Simulation summary

We ran DFT (PBE) on a EuSrO2(110) slab in P4/mmm, tetragonal (10.3 Å thick) and found that its computed energy gap is 0.00 eV.

In experiments on bulk SiC (3C, F-43m), the band gap is 2.2 eV (298 K). When a zinc-blende SiC(110) slab (H-terminated 6.2 Å slab) is calculated with r²SCAN+D3(BJ), the computed energy gap is 2.88 eV.

When a LiMgPdHg(110) slab in F-43m, cubic (9.2 Å thick) is calculated with DFT (PBEsol), the computed energy gap is 0.00 eV.

We ran GFN1-xTB (tight binding) on a sheet of MoW3S8 and found that its computed energy gap is 1.94 eV.

We ran RPBE on CdCoF4 in Cmmm, orthorhombic and found that its computed energy gap is 0.60 eV.

When a MgHg2Zn3O6(100) slab in C2, monoclinic (10.1 Å thick) is calculated with DFT (PBE), the computed energy gap is 0.79 eV.

As measured, Mo2S3Se (alloy, P63/mmc) has an optical gap of 1.79 eV (1 layer, photoluminescence). We ran HSE06@PBE on a sheet of Mo2S3Se in C2/m (2 layers) and found that its computed energy gap is 1.60 eV.

When a 4H-Ge(0001) slab (H-terminated 20.0 Å slab) is calculated with hybrid DFT (HSE06), the computed energy gap is 0.64 eV.

Experimentally, Si0.5Ge0.5 (alloy, amorphous) has an optical gap of 1.43 eV (film, hydrogenated a-Si,Ge:H, about 50 at.% Ge, magnetron sputtered, Tauc plot). When a zinc-blende SiGe(110) slab (H-terminated 15.7 Å slab) is calculated with HSE06@PBE, the computed energy gap is 1.44 eV.

In the lab, HfO2 (phase not stated) shows a band gap of 5.6 eV (approximate, gate dielectric). When the (100) surface of HfO2 in P42/nmc (14.1 Å film) is calculated with DFT (r2SCAN), the computed energy gap is 4.38 eV.

When HfTiZr2O8 in P1, triclinic is calculated with PBEsol0, the computed energy gap is 5.56 eV.

When OsSbSe in P21/c, monoclinic is calculated with hybrid DFT (HSE06), the computed energy gap is 1.83 eV.

When the (010) surface of In2AlPAs2 in Imm2 (12.5 Å film) is calculated with HSE06@PBE, the computed energy gap is 1.67 eV.

In the lab, SiO2 (quartz, P3121) shows a band gap of 9.0 eV (approximate). We ran SCAN on orthorhombic tridymite (SiO2) in C2221 and found that its computed energy gap is 6.00 eV.

When SiSn in P-6m2, hexagonal is calculated with HSE06@PBE, the computed energy gap is 0.61 eV.

When a sheet of WMoS4 is calculated with hybrid DFT (HSE06), the computed energy gap is 2.28 eV.

Experimentally, Mo0.5W0.5Se2 (monolayer, P63/mmc) has an optical gap of 1.57 eV (monolayer, 300 K, photoluminescence). When WMoSe4 in C2/m, monoclinic is calculated with DFT-LDA, the computed energy gap is 0.81 eV.

We ran HSE06@PBE on Zn4HfSnO8 in F-43m, cubic and found that its computed energy gap is 2.89 eV.

When a LiBGeO4(100) slab in I-4, tetragonal (4.5 Å thick) is calculated with hybrid DFT (HSE06), the computed energy gap is 3.93 eV.

When a Ta2NbTe6(010) slab in Cm, monoclinic (5.4 Å thick) is calculated with DFT (PBE), the computed energy gap is 0.00 eV.

When HfSeTe in P3m1, trigonal is calculated with vdW-DF2, the computed energy gap is 0.00 eV.

Experiment gives bulk AgInTe2 (I-42d) a band gap of 1.0 eV (bulk). When a chalcopyrite AgInTe2(110) slab (7.0 Å thick) is calculated with HSE06@PBE, the computed energy gap is 1.71 eV.

We ran DFT (r2SCAN) on a (100) film of Pd2PtCo3O6 (approximately 13 Å thick, indexed in the ordered unit cell, with Se on the outermost O sites) and found that its computed energy gap is 0.00 eV.

When LaYO3 in P3m1, trigonal is calculated with PBE0@PBE, the computed energy gap is 6.61 eV.

When InSbTe3 in R3m, rhombohedral is calculated with RPBE+D3, the computed energy gap is 0.00 eV.

We ran DFT (PBE) on the (100) surface of Ga3PAsSb in Imm2 (10.1 Å film) and found that its computed energy gap is 0.56 eV.

Experimentally, PtS2 (1T layered, P-3m1) has a band gap of 1.03 eV (few layers, film, 3.8 nm, 77 K, STS). We ran hybrid DFT (HSE06) on a sheet of PtS2 in P-3m1 (3 layers) and found that its computed energy gap is 1.06 eV.

Experiment gives bulk LiHg3 (DO_19, P63/mmc) a band gap of 0 eV (a metal, no gap). We ran LDA (VWN) on a LiHg3(0001) slab in P63/mmc, hexagonal (4.8 Å thick) and found that its computed energy gap is 0.00 eV.

In the lab, Sb2Se1.5Te1.5 (alloy) shows an optical gap of 0.09 eV (optical properties). When Sb4Se3Te3 in C2/m, monoclinic is calculated with HSE06+D4 (remark: doubtful: the step to a band edge, which was taken from another method's bands, may not hold here), the computed energy gap is 0.00 eV.

Experimentally, SnSSe (alloy, P-3m1) has a band gap of 1.59 eV (nanostructure, diffuse reflectance). We ran DFT-LDA on a sheet of Janus SnSSe (2-layer slab) and found that its computed energy gap is 0.76 eV.

In the lab, GaSe (P63/mmc) shows a band gap of 2.3 eV (film, 3 layers, 77 K, scanning tunnelling spectroscopy). When a sheet of β-GaSe in P63/mmc (3 layers) is calculated with HSE06@PBE, the computed energy gap is 2.00 eV.

When In3As2Sb in Cm, monoclinic is calculated with DFT (PBE), the computed energy gap is 0.00 eV.